ordered GeTe0.25Se0.75 (R3m) (at 8 gigapascals) was studied in PBEsol, where its cell parameter a equals 7.720 angstrom, its lattice parameter c equals 9.484 angstrom, its crystal density equals 6.667 g/cc, its mean nearest-neighbour (NN) spacing equals 2.670 angstrom, its min. Ge–1NN distance equals 2.661 angstrom and its longest Ge–neighbour distance in the first coordination sphere equals 2.808 angstrom.
Within r2SCAN, Ca3Ga8 (Immm) (-1% biaxial strain in the (001) plane) is found to have a cell parameter a of 4.224 angstrom, a cell length b of 4.252 angstrom, a lattice parameter c of 25.58 angstrom, a crystal density of 4.901 g/cc, a mean nearest-neighbour (NN) spacing of 2.678 angstrom and a min. Ca–1NN distance of 3.214 angstrom.
Within LDA, m-ZrO2 (+2% uniaxial deformation along [001]) is found to have a cell parameter a of 5.097 angstrom, a cell length b of 5.147 angstrom, a lattice parameter c of 5.348 angstrom, a crystal density of 5.921 g/cc, a mean nearest-neighbour (NN) spacing of 2.070 angstrom and a min. Zr–1NN distance of 2.035 angstrom. In the lab, ZrO2 (P21/c) shows a = 5.147, b = 5.204, c = 5.313 Å (X-ray powder diffraction, on the paper's own axes). In the lab, unstrained ZrO2 (baddeleyite, P21/c) shows a density of 5.7 g/cm³ (specific gravity).
Be3Cu (C2/m) was studied in LDA, where its cell parameter a equals 7.852 angstrom, its cell length b equals 2.658 angstrom, its lattice parameter c equals 7.108 angstrom, its crystal density equals 4.483 g/cc, its mean nearest-neighbour (NN) spacing equals 2.189 angstrom and its angle between the a and c axes of the conventional cell equals 115.2 °.
L12 TiCo3 (at 16 gigapascals) was studied in PBEsol, where its cell parameter a equals 3.465 angstrom, its crystal density equals 8.966 g/cc, its mean nearest-neighbour (NN) spacing equals 2.450 angstrom, its min. Co–1NN distance equals 2.450 angstrom, its longest Co–neighbour distance in the first coordination sphere equals 2.450 angstrom and its volumetric strain equals -7.434 %. Experiment gives TiCo3 (Pm-3m) at ambient pressure a = 3.612 Å (295 K).
Y3AlO6 (R3) was studied in PBEsol, where its cell parameter a equals 5.522 angstrom, its lattice parameter c equals 14.18 angstrom, its crystal density equals 5.184 g/cc, its mean nearest-neighbour (NN) spacing equals 2.032 angstrom, its min. Y–1NN distance equals 2.165 angstrom and its longest Y–neighbour distance in the first coordination sphere equals 2.376 angstrom.
As3Se2S (P-3m1) (at 15 GPa) was studied in PBEsol, where its cell parameter a equals 3.948 angstrom, its lattice parameter c equals 7.541 angstrom, its crystal density equals 6.767 g/cc, its mean nearest-neighbour (NN) spacing equals 2.589 angstrom, its min. S–1NN distance equals 2.549 angstrom and its longest S–neighbour distance in the first coordination sphere equals 2.549 angstrom.
CaMn3Sn4O12 (Im-3) was studied in PBE+U, where its cell parameter a equals 7.912 angstrom.
CoNi7Si3Ge (Pm) was studied in PBEsol, where its cell parameter a equals 4.945 angstrom, its cell length b equals 3.703 angstrom, its lattice parameter c equals 7.070 angstrom, its crystal density equals 8.039 g/cc, its mean nearest-neighbour (NN) spacing equals 2.306 angstrom and its angle between the a and c axes of the conventional cell equals 90.44 °.
Within PBEsol, CaCeFe2O6 (R32) (at 2 gigapascals) is found to have a cell parameter a of 5.359 angstrom, a lattice parameter c of 12.69 angstrom, a crystal density of 6.124 g/cc and a mean nearest-neighbour (NN) spacing of 1.987 angstrom.
Ba3ZrHf2O9 (P4/mmm) (+1.5% uniaxial deformation along [001]) was studied in LDA, where its cell parameter a equals 4.116 angstrom, its lattice parameter c equals 12.57 angstrom, its crystal density equals 7.829 g/cc, its mean nearest-neighbour (NN) spacing equals 2.234 angstrom, its min. O–1NN distance equals 2.058 angstrom and its longest O–neighbour distance in the first coordination sphere equals 2.117 angstrom.
Within PBE, GaAlSb2 (P3m1) (-3% biaxial strain in the (11-20) plane) is found to have a cell parameter a of 4.315 angstrom, a lattice parameter c of 7.005 angstrom, a crystal density of 4.879 g/cc, a mean nearest-neighbour (NN) spacing of 2.645 angstrom, a min. Ga–1NN distance of 2.645 angstrom and a longest Ga–neighbour distance in the first coordination sphere of 2.676 angstrom.
Within PBE, Ta2VNbO10 (Amm2) (at 20 gigapascals) is found to have a cell parameter a of 6.636 angstrom, a cell length b of 6.686 angstrom, a lattice parameter c of 8.664 angstrom, a crystal density of 5.751 g/cc, a mean nearest-neighbour (NN) spacing of 1.790 angstrom and a min. Ta–1NN distance of 1.826 angstrom.
Within PBEsol, wurtzite AlN (P6_3mc) is found to have a cell parameter a of 3.114 angstrom, a lattice parameter c of 4.984 angstrom, a crystal density of 3.253 g/cc and a mean nearest-neighbour (NN) spacing of 1.891 angstrom. When AlN (P63mc) is measured, a = 3.111, c = 4.978 Å and the density is 3.26 g/cm³ (point group 6mm).
tetragonal MoSi2 was studied in PBEsol, where its cell parameter a equals 3.190 angstrom, its lattice parameter c equals 7.821 angstrom, its crystal density equals 6.347 g/cc and its mean nearest-neighbour (NN) spacing equals 2.586 angstrom. In experiments on MoSi2 (I4/mmm), a = 3.2, c = 7.8 Å (tetragonal) and the density is 6.25 g/cm³ (tetragonal).
Within PBE+D3(BJ), NbWS2Se2 (P-6m2) (+3% biaxial strain in the (0001) plane) is found to have a cell parameter a of 3.370 angstrom, a lattice parameter c of 12.28 angstrom, a crystal density of 6.859 g/cc, a mean nearest-neighbour (NN) spacing of 2.521 angstrom, a min. W–1NN distance of 2.459 angstrom and a longest W–neighbour distance in the first coordination sphere of 2.459 angstrom.
BaPI (Cc) (biaxial ε_∥ = -2.4%, (100) plane) was studied in PBEsol, where its cell parameter a equals 10.01 angstrom, its cell length b equals 4.815 angstrom, its lattice parameter c equals 9.189 angstrom, its crystal density equals 4.783 g/cc, its mean nearest-neighbour (NN) spacing equals 2.843 angstrom and its min. Ba–1NN distance equals 3.271 angstrom.
Within PBEsol, CoNi2Si6 (Immm) (+1.5% uniaxial deformation along [100]) is found to have a cell parameter a of 3.836 angstrom, a cell length b of 5.303 angstrom, a lattice parameter c of 11.32 angstrom, a crystal density of 4.972 g/cc, a mean nearest-neighbour (NN) spacing of 2.304 angstrom and a min. Co–1NN distance of 2.293 angstrom.
Within PBE, La3Co4Ge4 (Immm) is found to have a cell parameter a of 4.132 angstrom, a cell length b of 4.144 angstrom and a lattice parameter c of 24.58 angstrom.
Co3Ni2Si10 (C2/m) (-1% uniaxial deformation along [001]) was studied in PBEsol, where its cell parameter a equals 6.534 angstrom, its cell length b equals 3.779 angstrom, its lattice parameter c equals 15.39 angstrom, its crystal density equals 5.075 g/cc, its mean nearest-neighbour (NN) spacing equals 2.277 angstrom and its min. Si–1NN distance equals 2.247 angstrom.
Within PBEsol, WGeSi (I4mm) is found to have a cell parameter a of 3.253 angstrom, a lattice parameter c of 7.999 angstrom, a crystal density of 11.17 g/cc, a mean nearest-neighbour (NN) spacing of 2.625 angstrom, a min. W–1NN distance of 2.629 angstrom and a longest W–neighbour distance in the first coordination sphere of 2.726 angstrom.
TaNb2N3 (Cm) (biaxial ε_∥ = -1.6%, (001) plane) was studied in r2SCAN, where its cell parameter a equals 7.577 angstrom, its cell length b equals 2.901 angstrom, its lattice parameter c equals 5.914 angstrom, its crystal density equals 10.67 g/cc, its mean nearest-neighbour (NN) spacing equals 2.194 angstrom and its min. Nb–1NN distance equals 2.191 angstrom.
Within r2SCAN+D3(BJ), Cu2CdSnO4 (I4mm) (at 15 gigapascals) is found to have a cell parameter a of 5.431 angstrom, a lattice parameter c of 5.916 angstrom, a crystal density of 8.036 g/cc, a mean nearest-neighbour (NN) spacing of 2.018 angstrom and a volumetric strain of -12.06 %.
Within PBE, AlSb (F-43m) is found to have a cell parameter a of 6.232 angstrom, a crystal density of 4.081 g/cc and a mean nearest-neighbour (NN) spacing of 2.699 angstrom. When it is measured, a = 6.135 Å (zinc blende) and the density is 4.26 g/cm³ (cubic, 298 K).